First-principles data

| Formula | Space group | System | Theory | Volume [Å³/atom] | measured |
|---|---|---|---|---|---|
| monoclinic Al₈Ba₃SnTe₁₆ | No. 5 | - | DFT (r2SCAN) | 35.5 | - |
| rhombohedral Bi₄S₂Se | No. 166 | - | r2SCAN+rVV10 | 29.1 | - |
| Cu13Al2SnS16 | Pmm2 | - | DFT (r2SCAN) | 18.1 | - |
| hexagonal ordered Ta₀.₂₅Nb₀.₇₅N | No. 187 | - | DFT (r2SCAN) | 10.8 | - |
| monoclinic Cs₂Hg₃SiTe₆ | No. 15 | - | DFT (r2SCAN) | 40.3 | - |
| Li2Ni3Co3TiO9 | P31m | - | DFT (r2SCAN) | 9.0 | - |
| cubic Be₄CoCu | No. 216 | - | DFT-PBEsol | 8.4 | - |
| trigonal GeSbTe₃ | No. 162 | - | hybrid DFT (HSE06) | 34.9 | - |
| trigonal Cl₆Ge₃Te₂ | No. 147 | - | r2SCAN+rVV10 | 31.6 | - |
| monoclinic Nb₂STc | No. 11 | without spin polarization | DFT (r2SCAN) | 16.6 | - |
| orthorhombic CoFeGd | No. 74 | - | DFT (r2SCAN) | 16.4 | - |
| tetragonal Al₂SnTe₄ | No. 79 | - | DFT (r2SCAN) | 33.2 | - |
| Nb5MoGa2 | P-4m2 | - | DFT (r2SCAN) | 16.8 | - |
| tetragonal Ca₂LiN₂Ni | No. 115 | - | DFT (r2SCAN) | 14.8 | - |
| tetragonal AgAlTe₂ | No. 115 | - | r2SCAN+rVV10 | 30.2 | AgAlTe2 (I-42d): volume 29.31 Å³/atom (diffraction) |
| InO | I4/mmm | - | DFT (r2SCAN) | 18.2 | - |
| orthorhombic HfPo₂Te₃ | No. 63 | - | rev-vdW-DF2 | 34.9 | - |
| monoclinic B₃BiO₆ | No. 4 | - | DFT (r2SCAN) | 8.9 | B3BiO6 (C2): volume 11.13 Å³/atom (diffraction) |
| monoclinic Al₈Fe₃Mg₉O₄₈Si₁₂ | No. 5 | - | r2SCAN+U | 9.4 | - |
| triclinic O₂₆SbTa₃Zr₈ | No. 1 | - | DFT (r2SCAN) | 11.9 | - |
| tetragonal BaSbSc | No. 129 | - | r2SCAN+rVV10 | 32.6 | - |
| orthorhombic B₆O₁₂W | No. 58 | - | hybrid DFT (HSE06) | 10.3 | - |
| hexagonal B₂In₂Mg₃ | No. 187 | - | DFT (r2SCAN) | 16.8 | - |
| tetragonal B₂InIr₅Sc₂ | No. 127 | - | DFT (r2SCAN) | 14.0 | - |
| trigonal SiTe | No. 164 | - | r2SCAN+D4 | 33.8 | - |
| trigonal ordered ZnTe₀.₈Se₀.₂ | No. 156 | - | HSE06+D3 | 26.5 | - |
| cubic B₃O₆Sb | No. 198 | - | hybrid DFT (HSE06) | 40.0 | - |
| monoclinic N₄Sc₅Zr | No. 12 | - | DFT (r2SCAN) | 14.1 | - |
| Ru5Os4Ga3Al3Si9 | P-1 | - | DFT (r2SCAN) | 14.1 | - |
| Ag3In8Ga | P422 | - | DFT-PBEsol | 22.0 | - |
| tetragonal AsBeP | No. 92 | - | hybrid DFT (HSE06) | 17.9 | - |
| triclinic Nb₂O₁₀WZr | No. 1 | - | DFT (r2SCAN) | 13.3 | - |